Al₅N₂AsSb₂ (space group R3m)
functional: PBEsol
remark: without LO-TO splitting
highest Γ-point phonon frequency: 734 cm⁻¹

WRu₂Cu (space group Fm3̄m)
functional: HSE06
remark: without LO-TO splitting
highest Γ-point phonon frequency: 227 cm⁻¹

Mo₇Al (space group Cmmm)
functional: PET-OMat-S (machine-learned potential)
remark: without LO-TO splitting
highest Γ-point phonon frequency: 344 cm⁻¹

MgCd₅Te₆ (space group C222)
functional: r2SCAN
remark: without LO-TO splitting
highest Γ-point phonon frequency: 248 cm⁻¹

In₃Ga₂Al₂P₇ (space group I4̄m2)
functional: r2SCAN
remark: without LO-TO splitting
highest Γ-point phonon frequency: 451 cm⁻¹

Ca₄Zr₃O₁₀ (space group I4/mmm)
functional: HSE06
remark: without LO-TO splitting
highest Γ-point phonon frequency: 806 cm⁻¹

BaMnGa₂Ge (space group P4/mmm), +1.2% biaxial strain in the (100) plane
functional: HSE06
remark: without LO-TO splitting
highest Γ-point phonon frequency: 321 cm⁻¹

HfTi₂S₅Se (space group P3m1), on the lattice of HfZr2S5Se
functional: rVV10
remark: without LO-TO splitting
highest Γ-point phonon frequency: 307 cm⁻¹

GaAl2PN2 (space group P3m1)
functional: PET-OMAD-S (machine-learned potential)
remark: without LO-TO splitting
highest Γ-point phonon frequency: 709 cm⁻¹

SO₂ (space group Pmc2₁)
functional: HSE06+D3(BJ)
remark: without LO-TO splitting
highest Γ-point phonon frequency: 1288 cm⁻¹
measured: SO2 (Aea2): highest zone-centre phonon = 1322 cm⁻¹ (infrared absorption)

CdAl₂ (space group Fm3̄m)
functional: HSE12+SOC
remark: without LO-TO splitting
highest Γ-point phonon frequency: 212 cm⁻¹

KBiSe2 (space group R3m), at 6 GPa
functional: PBEsol
remark: without LO-TO splitting
highest Γ-point phonon frequency: 188 cm⁻¹

Al3As2Sb (space group I-4m2), +1.5% biaxial strain in the (110) plane
functional: r2SCAN
remark: without LO-TO splitting
highest Γ-point phonon frequency: 371 cm⁻¹

Cd₃Pt₄Li (space group I4/mmm), on the lattice of Cd3Pt4In
functional: PBEsol
remark: without LO-TO splitting
highest Γ-point phonon frequency: 326 cm⁻¹

In2Ga2S5Se (space group C2), -1.5% uniaxial strain along [100]
functional: MACE-MPA-0 (machine-learned potential)
remark: without LO-TO splitting
highest Γ-point phonon frequency: 320 cm⁻¹

ScZn2SbO6 (space group R3)
functional: MACE-MPA-0 (machine-learned potential)
remark: without LO-TO splitting
highest Γ-point phonon frequency: 691 cm⁻¹